Calculated properties

Compound; Symmetry; Case; experimental value; Method; Remark; Result
Ti2SrCaO6; P4mm; -; -; MACE-MPA-0 (machine-learned potential); -; V/N 12.2 Å^3/atom
Mg3HgS3Te; Cm; -; -; SevenNet-l3i5 (machine-learned potential); -; ΔH_f -0.97 eV atom⁻¹
lanthanum lutetium oxide (LaLuO3); P3m1; -; -; DFT (PBE); doubtful; electron effective mass 1.30 m₀
TiScN2; P4mm; -; -; DFT (PBE); -; "density of electronic states g(E) within roughly 0.4 eV on either side of the Fermi level 0.294 states/eV per atom; ΔE relative to the P4/mmm ordered structure (22% unlike pairs) -0.178 meV per atom"
CaCdF4; P4/mmm; -; -; PET-OMAD-S+D3(BJ) (machine-learned potential); without LO-TO splitting; ω_max(Γ) 393 cm⁻¹
Zn2CdS2Te; P3m1; -1% biaxial strain in the (11-20) plane; -; DFT (PBEsol); -; V/N 23.5 Å^3/atom
NaLaSn2O6; Fm-3m; at 7.5 GPa; -; SevenNet-0+D3(BJ) (machine-learned potential); -; V/N 12.7 Å^3/atom
VTiW2O8; Cmm2; -; -; PET-OMAD-S (machine-learned potential); -; V/N 10.5 Å^3/atom
Zr2CSe MAX phase; -; -; a = 3.462, c = 12.518 Å (211 MAX phase, hexagonal, powder, XRD Rietveld refinement); DFT (r2SCAN); -; "ρ 6.873 g/cc; mean NN distance 2.456 Å; unit cell dimension a 3.482 Å; c-axis length 12.59 Å; average distance from the Se site to its 6 nearest neighbors 2.797 Å"
metallic silver (Ag); -; -; bulk modulus 101.2 GPa (single crystal, from literature single-crystal elastic constants); RPBE; -; bulk modulus K 71 GPa
NbHfC2; P-6m2; -; -; PET-OMat-S (machine-learned potential); -; ΔH_f -0.16 eV atom⁻¹
Zr2Al; I4/mcm; +1% biaxial strain in the (001) plane; -; SevenNet-l3i5 (machine-learned potential); -; "total energy per atom referenced to zero strain 1.544 meV per atom; mean in-plane normal stress in the tension-positive convention 1.171 GPa"
Ga2Se2Te; R-3m; -; -; DFT-LDA; -; "density of electronic states g(E) within roughly 0.2 eV on either side of the Fermi level 0.304 states/eV per atom; G_VRH 19.97 GPa; E_Hill 52.83 GPa; C11 116.5 GPa; C12 46.93 GPa; C13 35.85 GPa"
Mn2SmSi2; I4/mmm; -3% biaxial strain in the (001) plane; -; DFT (PBEsol); -; strain along the (001) plane normal 2.837 %
CuMn2Ca2O5; Cmmm; -; -; PBE+U; -; maximum site-projected spin moment 4.380 μB
LiBr; -; sheet, +0.8% biaxial strain in its plane; -; PBE+SOC; -; calculated lowest direct band-gap energy E_dir 5.291 eV
NbMoAl10; P312; -; -; vdW-DF-cx; -; V/N 15.7 Å^3/atom
V2Mn2MgO8; Amm2; -; -; PBE+U; -; V/N 13.0 Å^3/atom
Cr3LiCs2F12; R-3m; -; -; PBE+U; -; maximum site-projected spin moment 2.900 μB
NbTiN2; R-3m; -; -; MACE-MPA-0 (machine-learned potential); -; ΔH_f -1.39 eV atom⁻¹
ZnHg2S2Se; Imm2; -; -; Stillinger-Weber (force field); -; lowest optical phonon frequency at Γ (imaginary shown as negative) 68.25 cm⁻¹
InGa5P6; Cm; +3% biaxial strain in the (001) plane; -; DFT (PBE); without LO-TO splitting; ω_max(Γ) 347 cm⁻¹
AlBNP; P3m1; -; -; DFT (PBEsol); -; directional harmonic mean hole mass ⟨1/m_h*⟩⁻¹ 0.393 m₀
NiPtCoFe; Pmmm; +1.6% uniaxial strain along [001]; -; DFT (PBEsol); -; calculated VBM–CBM gap 0.00 eV